Formula  Space group  System  Method  Remark  Result  experimental value
trigonal GaAlAsN  P3m1, #156  -  SCAN  doubtful: it includes the strain energy of another functional's geometry  energy of formation -0.4 eV per atom  -
monoclinic LuNbO₄  P2/c, #13  -  LDA  doubtful: it includes the strain energy of another functional's geometry  energy of formation -3.6 eV per atom  -
triclinic Ni₅Ge  P1̄, #2  -  HSE06  -  computed band gap 0.0 eV  -
ScInAl2N4  P-4m2  at 5 GPa  PBEsol  -  volume 12 Å³ per atom  -
trigonal Ti₂GeO₆  P3̄1m, #162  -  r²SCAN  -  volume 10 Å³ per atom  -
hexagonal SrMgAl₄  P6/mmm, #191  uniaxial strain ∥ [112̄0]: -1%  HSE06  -  lowest optical phonon at the zone centre (negative if imaginary) 87.43 cm⁻¹  -
tetragonal Li₂SrGeS₄  I4̄2m, #121  -  LDA  -  computed band gap 1.9 eV  band gap 3.75 eV (powder, optical absorption edge)
orthorhombic Hf₃Ag₂AuZn₆  Immm, #71  -  PBEsol  -  mean distance from Au to its 8 nearest neighbours 2.733 Å  -
orthorhombic NiB  Cmcm, #63  uniaxial strain ∥ [010]: -4.5%  HSE06  -  density of states within about 0.2 eV of the Fermi level 0.196 states/eV per atom; mean Fermi velocity 6.427 10⁵ m/s; energy relative to the unstrained cell 21.10 meV/atom; uniaxial stress, positive in tension -20.17 GPa  -
tetragonal Ti₃Ir₂Pt  P4/mmm, #123  +2.4% (001) biaxial strain  r²SCAN  -  volume 15 Å³ per atom  -
tetragonal La₂NiZnC  P4/mmm, #123  -  r2SCAN+rVV10  -  energy of formation -0.3 eV per atom  -
cubic MnCo  Pm3̄m, #221  -  SevenNet-0 (machine-learned potential)  without LO-TO splitting  top optical phonon 250 cm⁻¹  -
tetragonal Ga₂Al₂B₃As₇  I4̄m2, #119  -  PET-OMAD-S (machine-learned potential)  -  shear modulus (Hill average) 51.53 GPa; Young's modulus (Hill average) 129.2 GPa; elastic constant C11 162.6 GPa; elastic constant C12 32.86 GPa; elastic constant C13 61.53 GPa; elastic constant C33 151.0 GPa  -
tetragonal YRu₂Ge₂  I4/mmm, #139  -  HSE06  -  lowest optical phonon at the zone centre (negative if imaginary) 112.3 cm⁻¹  -
rhombohedral CdSiO₃  R3̄, #148  -  PET-OMat-S (machine-learned potential)  -  volume 11 Å³ per atom  CdSiO3 (P21/c): volume 12.62 Å³/atom (293 K, diffraction)
Sn3Se2Te  P21/m  -  BEEF-vdW  doubtful: it includes the strain energy of another functional's geometry  energy of formation -0.4 eV per atom  -
tetragonal CoFeSb  P4/nmm, #129  -  r²SCAN  doubtful: two programs disagree under PBEsol  density 8.306 g/cm³; lattice constant a 3.901 Å; lattice constant c 6.215 Å; mean distance from the Co site to its 9 nearest neighbours 2.646 Å  -
tetragonal ordered Cs₀.₅K₀.₅LiTe  P4mm, #99  -  PBEsol  without LO-TO splitting  top optical phonon 322 cm⁻¹  -
monoclinic Sr₂Ca₂Pb₂P₂BiSb  Cm, #8  -  CAM-B3LYP+SOC  doubtful: it relaxed to a cell whose proportions differ from the given one's by over 8%  volume 33 Å³ per atom  -
rhombohedral ordered In₀.₂Ga₀.₈Sb  R3m, #160  under 6 GPa  r²SCAN  -  change in volume -9.065 %  -
monoclinic CdPSeS₂  C2/m, #12  -  PET-OMAD-S+D3(BJ) (machine-learned potential)  without LO-TO splitting  top optical phonon 552 cm⁻¹  -
CaBiS2Cl  C2/m  -  r²SCAN  -  hole mass (harmonic mean over directions) 1.842 m_e  -
hexagonal MgS  P6₃mc, #186  relaxed from P63mc  r²SCAN  -  transverse speed of sound in a polycrystal 3.211 km/s; elastic Debye temperature 379.9 K  -
trigonal Ti₃S₂Te₄  P3m1, #156  under 6 GPa  rVV10  without LO-TO splitting  top optical phonon 340 cm⁻¹  -